Computed values

CdZnSeTe (Pmm2), -2% biaxial strain in the (001) plane
functional: HSE06@PBE
computed band-gap energy: 1.47 eV

orthorhombic Zr4CN3 (#65), uniaxial strain ε = +1% along [001]
functional: DFT (LDA)
near-Fermi-level density of states (DOS, window half-width ≈ 0.2 eV): 0.276 states/eV per atom
strain-induced change in total energy: 1.421 meV atom⁻¹
uniaxial stress (+ tensile, − compressive): 3.927 GPa

trigonal Al4Te2SeS (#156)
functional: DFT (LDA)
remark: doubtful: it includes the strain energy of another functional's geometry
formation enthalpy: -0.51 eV per atom

orthorhombic Ta3Nb5N8 (#44), uniaxial strain ε = +1.2% along [001]
functional: DFT-PBE
volume per atom: 10.8 Å³/atom

hexagonal LiAlPCl (#186)
functional: PET-MAD-S 1.6 (machine-learned potential)
lowest q = 0 optical phonon frequency ν_opt (minus sign if imaginary): -128.7 cm^-1

tetragonal SrPbZr2O6 (#123), lattice fixed to that of SrCaZr2O6
functional: DFT-PBEsol
remark: doubtful
electron effective mass: 0.83 m0

rock salt TaC, uniaxial strain ε = -3% along [111]
functional: DFT-PBE
near-Fermi-level density of states (DOS, window half-width ≈ 0.2 eV): 0.314 states/eV per atom
mean carrier speed at the Fermi energy: 9.421 10⁵ m/s
strain-induced change in total energy: 13.47 meV atom⁻¹
uniaxial stress (+ tensile, − compressive): -13.03 GPa

hexagonal CsNiCl3 (#194), uniaxial strain ε = +1.2% along [0001]
functional: DFT-PBEsol
volume per atom: 25.6 Å³/atom
expt.: unstrained CsNiCl3 (P63/mmc): volume = 25.93 Å³/atom (100 K, diffraction)

tetragonal Al2AsSb (#115)
functional: DFT (LDA)
lowest q = 0 optical phonon frequency ν_opt (minus sign if imaginary): 75.90 cm^-1

NbCrGe (P-62m), +4.5% uniaxial strain along [0001]
functional: DFT-PBEsol
volume per atom: 14.5 Å³/atom

HfZrSe4, sheet, +1.6% biaxial strain in its plane
functional: DFT-PBEsol
computed band-gap energy: 0.58 eV

Pd2PtNiGe2 (P-6m2)
functional: DFT-PBE
near-Fermi-level density of states (DOS, window half-width ≈ 0.2 eV): 0.514 states/eV per atom